Calculated properties

Crystal	Space group	Case	Functional	Remark	Result	expt.
Ti4N5	I4/m	+1.8% shear strain between [110] and [001]	GFN1-xTB (tight binding)	-	energy relative to the unstrained cell 1.029 meV/atom; shear stress 1.950 GPa	-
ScPtAg2	P4/mmm	-	HSE	-	density of states within about 0.2 eV of the Fermi level 0.476 states/eV per atom; mean Fermi velocity 6.081 10⁵ m/s; shear modulus (Hill average) 23.42 GPa; Young's modulus (Hill average) 65.79 GPa; elastic constant C11 151.7 GPa; elastic constant C12 129.0 GPa	-
Ti-Co-Ag-Al compound TiCoAgAl	I-4m2	-	PET-OMat-S (machine-learned potential)	-	energy of formation -0.08 eV per atom	-
ordered In₀.₂Al₀.₈As₀.₈Sb₀.₂	I-4m2	on the lattice of GaAl4As4Sb	Hartree-Fock	-	calculated band gap 6.97 eV	-
Co-Ni compound CoNi₇	Fm-3m	-0.5% biaxial strain in the (001) plane	MEAM (force field)	-	energy relative to the unstrained cell 0.435 meV/atom; mean in-plane stress, positive in tension -1.283 GPa	-
C1 N2 Nb3 W1	Imm2	-	PET-OMAD-S (machine-learned potential)	-	volume 11.6 Å³ per atom	-
ordered MgSn₀.₅Si₀.₅N₂	I-42m	-	MACE-MPA-0+D3(BJ) (machine-learned potential)	-	lowest optical phonon at the zone centre (negative if imaginary) 179.1 cm⁻¹	-
yttrium gold tin sulfide (YAuSnS₃)	Cmcm	+1.5% biaxial strain in the (001) plane	GGA-PBEsol	doubtful	mean electron mass 0.41 electron masses	-
iron zinc tin oxide (FeZnSn₂O₆)	R3	-	GGA-PBEsol	-	net moment 0.41 μB per atom	-
C₆H₈N₂	P2₁/c	at 1.5 GPa	r²SCAN+D3(BJ)	-	lowest optical phonon at the zone centre (negative if imaginary) 77.88 cm⁻¹	-
Ag-Cu-In compound AgCuIn₂	P-6m2	-	r²SCAN	-	energy of formation 0.09 eV per atom	-
RuCo2Ni	Cm	-	DFT-LDA	-	density of states within about 0.2 eV of the Fermi level 1.565 states/eV per atom; mean Fermi velocity 2.326 10⁵ m/s; spin polarisation near the Fermi level -9.14 %; largest spin moment on one atom 0.980 μB	-
gadolinium manganese ruthenium silicide (GdMnRuSi₂)	I-4m2	-	PET-OMat-S (machine-learned potential)	without LO-TO splitting	top optical phonon 384 cm⁻¹	-
Ta-Ni compound Ta₄Ni	Fmmm	-	r²SCAN+rVV10	-	density of states within about 0.2 eV of the Fermi level 1.060 states/eV per atom	-
ordered Rb₀.₅Na₀.₅BaP	P-4m2	-	HSE	-	energy of formation -0.76 eV per atom	-
ordered KInS₁.₅Te₀.₅	C2	-	r²SCAN	-	calculated smallest direct gap 2.278 eV	-
Zr2TiPtS8	P2/m	+3.6% uniaxial strain along [010]	HSE06+D3	-	longest distance from Ti to its first shell of neighbours 2.475 Å; mean transverse strain -0.728 %	-
Mn-Al-Ga compound MnAl₆Ga₂	P-62m	-	GGA-PBEsol	-	density 4.253 g/cm³; mean distance to the nearest neighbour 2.531 Å; lattice constant a 7.104 Å; lattice constant c 3.183 Å; mean distance from the Ga site to its 9 nearest neighbours 2.740 Å	-
Ru-Ni-Co-Cu compound Ru₂Ni₄CoCu	C222	-	MACE-MPA-0 (machine-learned potential)	-	shear modulus (Hill average) 102.9 GPa; Young's modulus (Hill average) 266.5 GPa; Poisson's ratio (Hill average) 0.295; longitudinal speed of sound in a polycrystal 6.027 km/s; transverse speed of sound in a polycrystal 3.247 km/s; elastic Debye temperature 472.7 K	-
Ti3Cu	Pm-3m	-	GGA-PBEsol	-	volume 15.1 Å³ per atom	Ti3Cu (P4/mmm): volume = 15.53 Å³/atom (diffraction)
Ba4 P2 S1	Fd-3m	-	r²SCAN	-	Poisson's ratio (Hill average) 0.400	-
C₂₂H₁₂Te₄	P-1	-	DD-RSH-CAM+SOC	-	calculated band gap 1.94 eV	-
indium gallium titanium phosphide (InGa₂TiP₄)	P-42m	-	PET-OMat-S (machine-learned potential)	without LO-TO splitting	top optical phonon 369 cm⁻¹	-
titanium rhenium selenide (Ti₃ReSe₈)	P-3m1	-	r²SCAN+rVV10	-	volume 21.7 Å³ per atom	-
ordered NbS₀.₅Se₀.₅Te	P3m1	P3m1 order with 27% unlike pairs	vdW-DF3-opt1	doubtful: it includes the strain energy of another functional's geometry	energy relative to the P3m1 order with 8% unlike pairs 10.03 meV/atom	-
strontium lutetium indium telluride (Sr₂LuInTe₄)	Cmmm	P2/m order with 62% unlike pairs	HSE	-	calculated band gap 1.59 eV	-
CoPd2PtGe8	C2	-	r²SCAN	-	density of states within about 0.4 eV of the Fermi level 0.318 states/eV per atom	-
magnesium lanthanum oxide (MgLa₃O)	Pm-3m	at 2 GPa	r²SCAN+rVV10	-	calculated band gap 0.00 eV	-
Ga1 Se2 Te2 Y1 Zn1	C2	-	PET-OMat-S (machine-learned potential)	-	bulk modulus 30 GPa	-
iron molybdenum boride (FeMoB₂)	Amm2	-	GGA-PBEsol	-	net moment 0.42 μB per atom	-
zirconium indium carbide (Zr₅In₂C₃)	R-3m	-	GGA-PBEsol	-	volume 16.9 Å³ per atom	-
BaPt2Ge	P63/mmc	-	HISS	-	density of states within about 0.2 eV of the Fermi level 0.389 states/eV per atom	-